DFT-PBEsol run on InZnCsCl6 (space group P312) finished: shear modulus (Hill average) = 7.58 GPa, Young's modulus (Hill average) = 20.11 GPa, elastic constant C11 = 36.92 GPa, elastic constant C12 = 17.06 GPa, elastic constant C13 = 12.77 GPa
mTASK run on SnInAu6 (space group P-6m2) finished: theoretical band gap = 0.0 eV
MS-B86bl run on Al2CuPSe2 (space group I-4m2) finished: volume = 22 Å³ per atom
HSE06+D3 run on C2H6Hg2O6Te2 (space group C2/c), at 6 GPa finished: theoretical smallest direct gap = 2.889 eV
DFT-PBEsol run on Mn2Ag2NiO6 (space group R3) finished: net moment = 0.2 μB per atom
rVV10 run on InAgTe2 (space group Pca2_1) (remark: doubtful: it includes the strain energy of another functional's geometry) finished: energy of formation = -0.1 eV per atom [observed: InAgTe2 (I-42d): formation enthalpy -123 kJ/mol]
DFT-PBEsol run on V10SrO15 (space group Cmce), under uniaxial strain of +2% in the [010] direction finished: lattice constant a = 11.33 Å, lattice constant b = 9.720 Å, lattice constant c = 9.233 Å, density = 5.468 g/cm³, mean distance to the nearest neighbour = 1.958 Å, shortest distance from O to its first shell of neighbours = 1.878 Å [observed: V10SrO15 (Cmce): a = 11.574, b = 9.915, c = 9.324 Å (diffraction, on the paper's own axes)]
vdW-DF run on GaIn7P5Sb3 (space group R3m) (remark: doubtful: it includes the strain energy of another functional's geometry) finished: energy of formation = -0.1 eV per atom
mBEEF run on GaInSb2 (space group Cmmm) finished: density of states within about 0.2 eV of the Fermi level = 0.495 states/eV per atom
TM run on Cr2Zr2CN3 (space group Imm2), alternating spin-up and spin-down (001) planes finished: density of states within about 0.4 eV of the Fermi level = 0.455 states/eV per atom, largest spin moment on one atom = 1.058 μB
DFT-HSE06 run on kyanite (Al2SiO5) finished: volume = 9 Å³ per atom [observed: volume 9.19 Å³/atom (diffraction)]
DFT-r2SCAN run on Li4La4SiGe3 (space group C2) finished: bulk modulus = 51 GPa
DFT-PBEsol run on Fe2PtNi3 (space group P4/mmm) finished: lowest optical phonon at the zone centre (negative if imaginary) = 84.89 cm⁻¹
DFT-PBEsol run on Zn2Mg2SiGeO8 (space group Cm) finished: shortest distance from Mg to its first shell of neighbours = 1.965 Å, longest distance from Mg to its first shell of neighbours = 2.347 Å
rev-vdW-DF2 run on C2HgN2Te2 (space group C2/m) finished: theoretical smallest direct gap = 1.199 eV
DFT-r2SCAN run on TiZr3Se4 (space group Fdd2), -2.4% (100) biaxial strain, out-of-plane dimension fixed finished: mean distance to the nearest neighbour = 2.650 Å, shortest distance from Se to its first shell of neighbours = 2.634 Å, longest distance from Se to its first shell of neighbours = 2.731 Å
GLLB-SC run on ZnLiNaTe2 (space group P3m1), +3% (0001) biaxial strain finished: mean electron mass = 0.14 electron masses
DFT-r2SCAN run on CrSbS2 (space group C2/m) finished: volume = 21 Å³ per atom
DFT-r2SCAN run on Zr4TaN4 (space group I4/m), +1% biaxial strain in the (001) plane finished: volume = 13 Å³ per atom
WC run on RhFe4Mn5 (space group P4/mmm) finished: volume = 11 Å³ per atom
DFT-PBEsol run on chalcopyrite GaAgS2 finished: hole mass (harmonic mean over directions) = 0.353 m_e
r²SCAN+D3(BJ)-ATM run on C6H5I2N (space group P2_12_12_1), +2% (010) biaxial strain, out-of-plane dimension fixed finished: mean electron mass = 1.73 electron masses
DFT-r2SCAN run on YLaO3 (space group P-6m2) finished: volume = 21 Å³ per atom
DFT-PBEsol run on PbMoHf2 (space group P4/mmm) finished: elastic Debye temperature = 220.0 K
DFT-HSE06 run on Fe2SrSe4 (space group I4/m), +1.6% (001) biaxial strain finished: net moment = 0.9 μB per atom
DFT-r2SCAN run on GaSc3Ca2B4O14 (space group R3) finished: density = 2.536 g/cm³, mean distance to the nearest neighbour = 1.578 Å, lattice constant a = 5.009 Å, lattice constant c = 49.91 Å, mean distance from the Sc site to its 4 nearest neighbours = 1.989 Å
PET-OMat-S (machine-learned potential) run on Pd4FeMn3 (space group P4/mmm) (remark: not the ground state) finished: shear modulus (Hill average) = 50.02 GPa, Young's modulus (Hill average) = 131.7 GPa, elastic constant C11 = 177.6 GPa, elastic constant C12 = 58.97 GPa, elastic constant C13 = 112.3 GPa, elastic constant C33 = 164.4 GPa
SevenNet-l3i5 (machine-learned potential) run on Sn2PbCaO6 (space group Pmm2) finished: energy of formation = -1.7 eV per atom
BLYP run on LaPdSn4 (space group Cmcm) finished: density of states within about 0.4 eV of the Fermi level = 0.492 states/eV per atom
HSE12s run on TaCoNiGa (space group P42/mmc) (remark: doubtful: it includes the strain energy of another functional's geometry) finished: energy relative to the F-43m order = -459.0 meV/atom
DFT-HSE06 run on Ag15P4S16Cl3 (space group I-43d), +3% (110) biaxial strain finished: volume = 23 Å³ per atom [observed: unstrained Ag15P4S16Cl3 (I-43d): volume 21.49 Å³/atom (diffraction)]
DFT-r2SCAN run on Ga2CuAuLa (space group P4/nmm), +1% (001) biaxial strain finished: volume = 20 Å³ per atom